crystal  symmetry  case  method  V/N [Å^3/atom]  observed
ZrSn2  Fddd  -  DFT-HSE06  22.5  -
Pt1 Ru7  #187  -  DFT-r2SCAN  13.7  -
Ge1 Se2  #140  -  DFT-r2SCAN  22.5  -
F6 Mg1 Pd1  #148  -  optB88-vdW  12.0  volume = 12.06 Å³/atom (diffraction)
Cr1 Ta4  #166  -  DFT-r2SCAN  16.7  -
Bi1 In4 Sb3  #215  ε_[001] = +2.4%, uniaxial  MACE-MPA-0 (machine-learned potential)  37.1  -
In1 Sb1  #129  -  BEEF-vdW  30.6  In1 Sb1 (F-43m): volume = 33.85 Å³/atom (diffraction)
Ba1 Si2  #191  ε_[112̄0] = +0.5%, uniaxial  DFT-r2SCAN  25.1  unstrained Ba1 Si2 (P6/mmm): volume = 26.87 Å³/atom (diffraction)
C1 V4  #141  -  DFT-r2SCAN  11.8  -
N1 Se1 Ti1 Zr1  #187  -  DFT-r2SCAN  14.6  -
In1 Sn1  #123  -  rMS-RPBEl  26.8  -
C49 ZrSi₂  -  -  DFT (LDA)  16.1  volume = 16.79 Å³/atom (diffraction)
ordered Ba₀.₅Sr₀.₅F  #166  under biaxial strain of +1.5% in the (0001) plane  DFT-PBEsol  28.0  -
N2 Ta1 V1  #25  -  optPBE-vdW  10.0  -
Be2SnSiAs4  I-4  +1.6% biaxial strain in the (110) plane  HISS  20.7  -
L12 ZnPt3  Pm-3m  -  DFT (LDA)  14.3  volume = 14.75 Å³/atom (diffraction)